Within PBEsol, In5As4Sb [I-4m2] (remark: without LO-TO splitting) is found to have a top optical phonon of 217 cm-1. Within PBE, NbSiC2 [R3m] (remark: without LO-TO splitting) is found to have a top optical phonon of 683 cm-1. Within SevenNet-0+D3(BJ) (machine-learned potential), HfSnS2Se2 [#6] (remark: without LO-TO splitting) is found to have a top optical phonon of 292 cm-1. Within PBEsol, CoCu2 [#139] (remark: without LO-TO splitting) is found to have a top optical phonon of 254 cm-1. Within PET-OMat-S+D3(BJ) (machine-learned potential), ordered Sc0.5In0.5N [#12] (remark: without LO-TO splitting) is found to have a top optical phonon of 591 cm-1. HgGeSe2 [Pmn21] was studied in PBEsol (remark: without LO-TO splitting), where its top optical phonon equals 253 cm-1. Within PET-MAD-S 1.6+D3(BJ) (machine-learned potential), BiSbTe3 [#10] (remark: without LO-TO splitting) is found to have a top optical phonon of 168 cm-1. In the lab, BiSbTe3 (alloy, R-3m) shows a highest zone-centre phonon of 155.5 cm⁻¹ (Raman). TiMoP2 [#44] was studied in PBE (remark: without LO-TO splitting), where its top optical phonon equals 405 cm-1. GeC [P-6m2] was studied in rev-vdW-DF2 (remark: without LO-TO splitting), where its top optical phonon equals 842 cm-1. Within MACE-MPA-0 (machine-learned potential), La2GaAl2As [#44] (remark: without LO-TO splitting) is found to have a top optical phonon of 345 cm-1. TiNiSi [#216] was studied in SevenNet-l3i5 (machine-learned potential) (remark: without LO-TO splitting), where its top optical phonon equals 312 cm-1. Co3Al4 [#8] was studied in PET-OMat-S (machine-learned potential) (remark: without LO-TO splitting), where its top optical phonon equals 386 cm-1. Sc3Al2N5 [C2/m] was studied in MACE-MPA-0 (machine-learned potential) (remark: without LO-TO splitting), where its top optical phonon equals 639 cm-1. VCoSi [#216] was studied in r²SCAN (remark: without LO-TO splitting), where its top optical phonon equals 373 cm-1. Within PBE, Na4MgTe2Cl2 [#139] (remark: without LO-TO splitting) is found to have a top optical phonon of 284 cm-1. Within SevenNet-0 (machine-learned potential), CoCu [#10] (remark: without LO-TO splitting) is found to have a top optical phonon of 250 cm-1.